formula	space group	system	method	remark	result	lab value
trigonal ZrTi2O6	P-31m, trigonal	-	r2SCAN	-	G 112 GPa; modulus of elasticity in tension 289 GPa	-
MgZr4N	C2/c	-	r2SCAN	-	ΔEf -0.7 eV atom⁻¹	-
Sr2Bi	I4/mmm	-	r2SCAN+rVV10	-	V/N 39 Å³/atom	volume = 36.98 Å³/atom (diffraction)
La3In5O12	Ia-3d	-	HSE06	-	ΔEf -2.3 eV atom⁻¹	-
Hf6RuPb2	P-62m	(11-20) surface	r2SCAN	-	surface energy 1.5 J/m²	-
rhombohedral BaCa2(AsO4)2	R-3, rhombohedral	-	r2SCAN (on a learned potential's structures, which DFT didn't relax again where its forces were small, with any size correction from that potential's own relaxations)	here with no correction for the supercell's size	migration energy Em for 3D diffusion of H_i 0.994 eV	-
tetragonal CaCu2O4	I41/a, tetragonal	-	r2SCAN+U	-	ΔEf -1.5 eV atom⁻¹	-
BaMn3O6	C2/m	-	r2SCAN	-	theoretical density 5.26 g cm⁻³; ΔE vs. competing phases 56 meV per atom; E_coh per atom 5.17 eV atom⁻¹	-
triclinic Bi16O16(SO3)7(SeO3)	P1, triclinic	-	HSE06	-	calculated band-gap energy 4.0 eV	-
olivine magnesium orthogermanate	-	-	r2SCAN	-	V/N 11 Å³/atom	Mg2GeO4 (Fd-3m): volume = 10.01 Å³/atom (diffraction)
orthorhombic strontium lutetium oxide (SrLu2O4)	Pnma, orthorhombic	site: Sr	an estimate of Ce³⁺'s light (r2SCAN+U ΔSCF and a learned potential's force constants)	-	estimated Stokes shift of the Ce³⁺ emission 0.26 eV; estimated FWHM of each of the two Ce³⁺ emission bands at 300 K 200 meV	-
cubic Ir32O	P-43m, cubic	non-spin-polarized	r2SCAN	-	theoretical density 21.98 g cm⁻³; E_coh per atom 6.93 eV atom⁻¹; total DOS at the Fermi energy 0.837 per eV per atom	-
orthorhombic Ba2WO5	Pnma, orthorhombic	(101) facet	r2SCAN+rVV10	-	surface energy 0.7 J/m²	-
SrMgSi	Pnma	-	r2SCAN	-	V/N 25 Å³/atom	-
trigonal GST-147	-	Li_i	a hydrogen-like model (on r2SCAN+rVV10's band mass)	a hydrogen-like estimate	defect donor level below the conduction band edge 0.00 eV; ionization energy of the deepest defect level, measured from the nearer band edge 0.00 eV	-
tetragonal Pd12SnBi3	P4/mmm, tetragonal	-	r2SCAN	-	V/N 17 Å³/atom	-
tetragonal zinc thiogallate (ZnGa2S4)	P-42m, tetragonal	(101) facet	r2SCAN	may be polar	surface energy 0.8 J/m²	-
hexagonal chromium disilicide	-	-	G0W0@r2SCAN, before the exciton	-	calculated fundamental gap from G0W0 without electron–hole interaction 0.53 eV	-
tetragonal CuHg2AlS4	I-4, tetragonal	-	DD-r2SCANH with spin-orbit coupling	-	calculated band-gap energy 1.3 eV	-
monoclinic Ca3Si2P4	P21/c, monoclinic	Ni_Si	the study of a defect (r2SCAN, against HSE06's band edges)	-	defect formation enthalpy at mid-gap EF under the growth conditions most favourable to the defect 1.53 eV	-
trigonal LaAlSi2	P-3m1, trigonal	(10-12) facet	r2SCAN	on (10−12), next to La and Si	Ea(H2* dissociation, r2SCAN) 0.76 eV; r²SCAN barrier height Eb for dissociative chemisorption of gaseous H2 0.611 eV; r2SCAN energy of H2 fragments coadsorbed on neighboring sites 0.28 eV; r²SCAN transition state energy for dissociative chemisorption of H2 0.61 eV	-
B2 YMg	Pm-3m, cubic	non-spin-polarized	r2SCAN	-	theoretical density 3.39 g cm⁻³; E_coh per atom 3.03 eV atom⁻¹; total DOS at the Fermi energy 1.198 per eV per atom	-
Heusler Co2FeGe	-	neutral V_Co	r2SCAN	-	net moment change per monovacancy (ΔM_vac) -3 μB	-
wolframite indium tantalate	-	(010) facet	r2SCAN	-	VBM depth below vacuum 7.3 eV	-